Computed values

| compound | space group | system | theory | remark | calculated smallest valence-to-conduction band gap at the same k-point [eV] | expt. |
|---|---|---|---|---|---|---|
| HgZn4S3Se2 | Imm2 | (100) surface plane, 7.9 Å film | HSE06 hybrid DFT | - | 2.433 | - |
| CdSn3Se4 | R-3m | (10-10) surface plane, 6.0 Å film | HSE06 hybrid DFT | - | 0.501 | - |
| MgZrN2 | I41/amd | - | HISS | - | 2.171 | - |
| SnGe2 | Imma | (110) surface plane, 9.9 Å film, hydrogen-capped | GGA-PBEsol | - | 0.999 | - |
| RbHgBr3 | C2/m | (001) surface plane, 10.2 Å film | HSE12s | - | 3.801 | - |
| RbScTe2 | P63/mmc | (11-20) surface, 6.4 Å film | HSE06 hybrid DFT | - | 1.713 | - |
| Bi2Se2Te | Immm | (100) surface plane, 8.5 Å film | HSE06 hybrid DFT | - | 1.656 | bulk Bi2Se2Te (alloy, R-3m): band gap 0.25 eV (ARPES at 10-80 K) |
| CaMgGe | P4/nmm | (100) surface plane, 13.1 Å film | r2SCAN meta-GGA | - | 0.358 | - |
| HfZrTi2S8 | C2/m | - | r2SCAN meta-GGA | - | 0.606 | - |
| Cd3Se2Te | Fdd2 | - | r2SCAN meta-GGA | - | 0.995 | - |
| PbGe2F6 | C2/m | (010) surface, 6.9 Å film | HISS+SOC | doubtful: the cells may differ in a second way, such as a distortion that only some of them made, so their differences needn't come from the stated change | 5.614 | - |
| Ga5AlP4As2 | Cm | (010) surface plane, 17.5 Å film | SCAN+rVV10 | - | 1.559 | - |
| ScInN2 | Pmma | - | HSE06 hybrid DFT | - | 1.946 | - |
| BaCu2HfSe4 | I222 | (100) surface, 12.6 Å film | sX-LDA | - | 2.172 | - |
| Ba3Se2Po | P-3m1 | - | HISS+SOC | - | 2.234 | - |
| In3GaAlSb5 | Imm2 | (100) surface plane, 9.0 Å film | r2SCAN meta-GGA | - | 0.831 | - |
| MgSn2Sb2 | Cmc21 | (110) surface plane, 9.1 Å film | HSE06 hybrid DFT | - | 0.423 | - |
| CaLaCuTe3 | P21/m | - | TM | - | 0.522 | - |
| Ca2CdSb2 | Pnma | (110) surface plane, 7.7 Å film | r2SCAN+rVV10 | - | 0.683 | - |
| MgSnN2 | Pna21 | (100) surface, 11.8 Å film | MS1 | - | 0.544 | bulk MgSnN2 (alloy, Fm-3m): band gap 2.3 eV |
| CsHSe | P21/m | (010) surface, 11.1 Å film | N12-SX | - | 3.565 | - |
| Bi2OSF2 | Pmc21 | (110) surface plane, 10.3 Å film | HSE06 hybrid DFT | - | 3.338 | - |
| BaSn2Te3 | P-1 | (010) surface, 14.0 Å film | HSE12s | - | 1.151 | - |
| Sr2In2O5 | - | (100) film, about 14 Å thick (on the ordered crystal's own axes), with Pb for the outermost Sr | HSE06 hybrid DFT | - | 3.582 | - |